beta-NaBH4 [P42/nmc] by r2SCAN+rVV10 -> formation enthalpy -0.39 eV/atom; vs experiment: NaBH4 (Fm-3m): formation enthalpy -188.6 kJ/mol, or -0.3258 eV/atom (298 K)
GdFe3(BO3)4 [R32] by RPBE -> calculated Eg (direct) 1.13 eV
NiNb2O6 [Pbcn] by B3LYP -> net spin moment 0.22 Bohr magnetons per atom
demicheleite-(Cl) (BiSCl), geometry optimized at the r²SCAN+rVV10 level by CAM-B3LYP -> calculated Eg (direct) 5.22 eV; vs experiment: band gap 1.89 eV (SbSI type)
CeAl2 [Fd-3m] by r2SCAN+D3 -> unit-cell parameter a 7.932 angstrom; vs experiment: a = 8.064 Å (C15 Cu2Mg type)
IrSi3 [P63mc] by rev-vdW-DF2 -> net spin moment 0.00 Bohr magnetons per atom
CoP2 [P21/c], on the r2SCAN structure by r2SCAN with independent particles and HSE06's gap, where absorption reaches 1 per μm -> calculated optical band gap energy 1.19 eV; vs experiment: band gap 0.34 eV (powder, temperature dependence of resistivity)
rocksalt CoO [Fm-3m] by optB86b-vdW -> formation enthalpy -0.76 eV/atom; vs experiment: formation enthalpy -240.6 kJ/mol (298 K)
kesterite Cu2ZnGeS4 [I-4] by AM05 -> unit-cell parameter a 5.278 angstrom, c 10.500 angstrom; vs experiment: a = 5.342, c = 10.51 Å (X-ray diffraction)
Er [P63/mmc] by HSE06+D3 (remark: 4f moments left out) -> net spin moment 0.64 Bohr magnetons per atom; vs experiment: saturation moment per atom 9.1 μB
CaCuP2O7 [P21/c] by r2SCAN+D4, with HSE06's ε∞ -> εs 7.5; vs experiment: static permittivity 7.33 (ceramic, microwave frequency)
Th3P4-type La3Te4 by LDA -> formation enthalpy -1.64 eV/atom
BSb [F-43m], on the r2SCAN structure by G0W0@r2SCAN -> calculated bandgap 1.31 eV
B2 TiCo [Pm-3m], on the r2SCAN structure by RPA -> cohesive energy E_coh 4.72 eV/atom
CoB [Pnma] by vdW-DF3-opt2 -> atomic volume 7.7 Å³ per atom; vs experiment: volume 7.86 Å³/atom (diffraction)
K2CuNbS4 [Fddd] by PBE0 -> formation enthalpy -1.20 eV/atom
Ni3S4 [Fd-3m] by HSEsol -> net spin moment 0.00 Bohr magnetons per atom
orthorhombic BiTaO4 by revPBE+D3 -> formation enthalpy -2.16 eV/atom
AlB2-type YB2 [P6/mmm] by B3LYP -> formation enthalpy -0.58 eV/atom
rutile MnF2 by HSE06 (remark: in its own antiferromagnetic order) -> net spin moment 0.00 Bohr magnetons per atom
rock-salt RbI [Fm-3m] by r2SCAN+rVV10 -> εs 4.5; vs experiment: static permittivity 5 (at 2 MHz)
γ′-Fe4N [Pm-3m] by vdW-DF3-opt2 -> net spin moment 1.90 Bohr magnetons per atom; vs experiment: saturation moment per atom 1.8 μB
Ba3Ta2Se9 [P21/c] by PBE -> unit-cell parameter a 7.429 angstrom, lattice constant b 12.658 angstrom, c 17.851 angstrom, crystallographic angle β 97.01 deg; vs experiment: a = 7.358, b = 12.374, c = 17.593 Å (monoclinic Ba3TM2Se9 type, 273 K, single-crystal XRD, on the paper's own axes)
Th2S3 [Pnma] by optB88-vdW -> calculated bandgap 0.00 eV